Simulation summary

Compound; Symmetry; Case; Method; Remark; Result; experiment
orthorhombic Ge6NbTa2; C222; -; PBE+SOC; doubtful: it includes the strain energy of another functional's geometry; E_f -0.3 eV/atom; -
WTi3S3Se5; Pm; -; PBE+D3(BJ); -; E_f -1.0 eV/atom; -
Bi2MnFeO6; P4/mmm; at 4 GPa; GGA-PBE; -; "a-axis lattice constant 3.832 Å; cell parameter along the c axis 7.750 Å; D_calc 9.116 g/cm3; mean nearest-neighbour distance 2.074 Å; shortest Mn nearest-neighbour distance 1.916 Å; first-shell Mn bond distance (max.) 1.917 Å"; -
HfTiC2; P4/mmm; -; PET-MAD-S 1.6 (machine-learned potential); -; minimum optical phonon frequency ω_min at the Γ point (imaginary modes negative) 204.7 cm^-1; -
ScZnAlO4; R3m; -; LDA; doubtful; hole effective mass (harmonic mean over directions) 1.711 m0; -
tetragonal AlIn2PSb2; I-4m2; -; PET-MAD-S 1.6 (machine-learned potential); -; minimum optical phonon frequency ω_min at the Γ point (imaginary modes negative) 50.33 cm^-1; -
trigonal magnesium bromide; P-3m1; on the lattice of MgCl2; PBE+D3(BJ); -; static dielectric constant 6; -
tetragonal GeIScSe2; I-4m2; -2.4% biaxial strain in the (001) plane; SevenNet-l3i5 (machine-learned potential); -; volume per atom 30 Å^3/atom; -
orthorhombic CaMg2Mn2O7; Cmc21; -; PBE+U; -; "a-axis lattice constant 17.95 Å; lattice constant b 5.176 Å; cell parameter along the c axis 5.368 Å"; -
simple cubic tin; -; -; LDA+SOC; -; volume per atom 27 Å^3/atom; Sn (I41/amd): volume 27.06 Å³/atom (298 K, diffraction)
cubic Br3Li6N; Fm-3m; at 4 GPa; GGA-PBEsol; -; computed VBM–CBM gap 2.5 eV; -
tetragonal Ag2Cd3Cu7; P-4m2; -; PET-OMat-S (machine-learned potential); -; minimum optical phonon frequency ω_min at the Γ point (imaginary modes negative) 56.15 cm^-1; -
orthorhombic hafnium titanate; Pmn21; at 20 GPa; SCAN; -; volume per atom 10 Å^3/atom; -
B3PSb2; P3m1; +2% biaxial strain in the (0001) plane, other dimensions held; GGA-PBEsol; -; conduction-band effective mass 0.37 m0; -
monoclinic Al5In3P8; Cm; -; HSE06@PBE; -; computed smallest direct gap 2.330 eV; -
CdZnS2; P-4m2; on the lattice of CdZnSe2; GGA-PBEsol; -; "mean nearest-neighbour distance 2.500 Å; average nearest-neighbor distance at the 4-coordinate S site 2.541 Å"; -
W6PtAl; P-4m2; -; PET-OMat-S (machine-learned potential); -; volume per atom 16 Å^3/atom; -
ScGe2SbTe5; P3m1; -; GGA-PBE; doubtful: it includes the strain energy of another functional's geometry; E_f -0.4 eV/atom; -
B2 cobalt aluminide; -; +4.5% uniaxial strain along [111]; SevenNet-0 (machine-learned potential); -; volume per atom 12 Å^3/atom; -
monoclinic Co2La2O7Sr; Cm; -; PBE+U; -; "a-axis lattice constant 5.496 Å; lattice constant b 5.480 Å; cell parameter along the c axis 10.70 Å; cell angle beta (conventional cell) 104.7 °"; -
orthorhombic HfO4Zr; Pmmn; -; GGA-PBE; -; conduction-band effective mass 0.97 m0; -
rutile SnO2; P42/mnm; -; r²SCAN; -; computed smallest direct gap 1.735 eV; band gap 3.5 eV (n-type electrode)
Ba2Mn2Sb3Bi; I4mm; -; PET-OMat-S (machine-learned potential); without LO-TO splitting; maximum zone-center phonon frequency (no LO-TO splitting) 187 cm^-1; -
tetragonal Co3Fe4Pd; P4/mmm; on the lattice of Fe4Co3Ni; revPBE; -; "density of states N(E) averaged over approximately EF ± 0.2 eV 0.920 states/eV per atom; spin polarization near the Fermi level -69.38 %; highest spin magnetic moment among all atomic sites 2.801 μB"; -